Calculated properties

formula, symmetry, case, method, remark, highest optical phonon frequency at Γ [cm^-1], expt.
anatase HfO₂, "I4₁/amd, No. 141", "-3% biaxial strain in (001), no Poisson relaxation", PBE, without LO-TO splitting, 735, unstrained HfO2 (P21/c): highest zone-centre phonon = 773 cm⁻¹ (Raman scattering)
Ca2ZrRuO6, Fm-3m, -, SevenNet-0 (machine-learned potential), without LO-TO splitting, 847, -
InGaS₂, "R3m, No. 160", -, PBE+D3(BJ), without LO-TO splitting, 323, -
AuLiGa₂, "Fm-3m, No. 225", -, PBE, without LO-TO splitting, 265, -
BaSr2Sn3O9, Cmmm, -, MACE-MPA-0 (machine-learned potential), without LO-TO splitting, 723, -
SnGeSi10, Cm, -, PET-OMat-S (machine-learned potential), without LO-TO splitting, 491, -
SrCd₂S₃, "Cmmm, No. 65", -, PET-OMat-S (machine-learned potential), without LO-TO splitting, 290, -
LiCo₂Sn, "Fm-3m, No. 225", -, MACE-MPA-0 (machine-learned potential), without LO-TO splitting, 353, -